[HSE03] Cd₃CoMg₂ (No. 166): calculated E_g = 0.00 eV
[LDA+SOC] HfTiCr4 (F-43m), 1 + 1 superlattice: calculated E_g = 0.00 eV
[LDA+U] L12 Al₃Tm: calculated E_g = 0.00 eV
[HSE06+D3] Sb2SSe2, sheet, two layers, parallel, Se over S: calculated E_g = 0.70 eV
[WC] F₂La₂SSe (No. 99), superlattice period 1 + 1: calculated E_g = 1.21 eV
[DFT (r2SCAN)] ZnCdTaN3 (Cm), 2 + 2 superlattice: calculated E_g = 1.91 eV
[rSCAN] CoNi3Ge2 (P4mm): calculated E_g = 0.00 eV
[hybrid DFT (HSE06)] AgCdInS₃ (No. 8): calculated E_g = 1.31 eV
[hybrid DFT (HSE06)] scheelite-type calcium molybdate: calculated E_g = 5.05 eV [observed: band gap 3.79 eV (tetragonal scheelite, powder, UV-vis diffuse reflectance)]
[DFT (LDA)] Ca₂In₂S₅, atomically thin sheet, bilayer, one layer rotated by 180°, S directly above S: calculated E_g = 0.57 eV
[HSE06+D3(BJ)] AuFS (No. 12): calculated E_g = 0.00 eV
[hybrid DFT (HSE06)] NiO₄Pt (No. 164), superlattice period 1 + 1: calculated E_g = 1.51 eV